Computed values

Crystal & Symmetry & System & lab value & Method & Calculated energy gap [eV] \\
\hline
Bi$_{8}$Cu$_{7}$RuO$_{8}$Se$_{8}$ & P$\bar{4}$m2, No. 115 & - & - & HSE06 & 0.45 \\
Cs$_{2}$CaSiO$_{4}$ & I$\bar{4}$, No. 82 & - & - & HSE06 & 5.32 \\
Mg$_{4}$CdO$_{5}$ & C2/m, No. 12 & - & - & HSE06 & 4.43 \\
Ge$_{3}$TeSe$_{2}$ & P3m1, No. 156 & - & - & HSE06 & 0.70 \\
RbYS$_{2}$ & R$\bar{3}$m, No. 166 & start: r²SCAN & RbYS2 (R-3m): band gap 4.04 eV (doped, band edge in photoluminescence excitation) & GW (G0W0@r2SCAN) & 4.11 \\
Ir$_{7}$As$_{5}$Te$_{3}$Se$_{8}$ & R3, No. 146 & - & - & r2SCAN+rVV10 & 1.04 \\
SrLaPTe & Pmmn, No. 59 & - & - & HSE06+D3 & 0.99 \\
Gd$_{4}$LuSc$_{3}$O$_{12}$ & P$\bar{1}$, No. 2 & - & - & HSE06 & 5.47 \\